compound  symmetry  system  method  V/N [Å^3/atom]  lab value
BaGa3La2  P4/mmm  -  DFT-HSE06  29.1  -
NSeTiZr  R3m  -  rMS-RPBEl  14.6  -
AuSe2Y  R-3m  -  SCAN+rVV10  29.7  -
Mg3Te4Zn  P-43m  -  DFT-PBEsol  32.0  -
W2Mo  P4/mmm  -  SCAN  15.6  -
In5PSb4  R3m  -  PET-OMat-S (machine-learned potential)  34.5  -
A15 Nb3Rh  -  -  mBEEF  16.7  volume = 16.73 Å³/atom (diffraction)
MoRu2  Cmcm  -  DFT-PBEsol  14.0  -
As2Ga5InP4  P3m1  -  DFT-PBEsol  21.8  -
C3NbTiW  P3m1  -  PET-MAD-S 1.6 (machine-learned potential)  13.4  -
HfTiRh6  P4/mmm  -  BEEF-vdW  15.0  -
AlInO6SnSr  R3  ε_biax = -1% in the (11-20) plane  DFT-r2SCAN  14.2  -
CuRu2Ti6Zn3  Cmmm  -  DFT-r2SCAN  14.8  -
Pb2SeTe  Pmm2  under uniaxial strain of +0.8% in the [010] direction  DFT-HSE06  32.8  -
FeInRu2  R-3m  -  MACE-MPA-0 (machine-learned potential)  15.2  -
Al2In2NSb3  P3m1  -  DFT-r2SCAN  27.1  -
IrNaTe2  R3m  -  DFT-PBEsol  25.7  -
copper aluminium diselenide (CuAlSe2)  P4_2/m  -  DFT-r2SCAN  26.3  CuAlSe2 (I-42d): volume = 21.54 Å³/atom (diffraction)
HfPb  Cmcm  -  HISS  24.0  -
Li2NaS9  Imm2  -  r2SCAN+D3(BJ)-ATM  20.4  -
AsBr5ClMgRb  P1  -  DFT (LDA)  31.8  -
AgAlF6In2  Fm-3m  -  DFT-PBEsol  15.1  -
Ag2AsN4P  I-4  -  DFT-PBEsol  11.7  -
H6IrK2Na  Fm-3m  -  DFT-PBEsol  12.8  -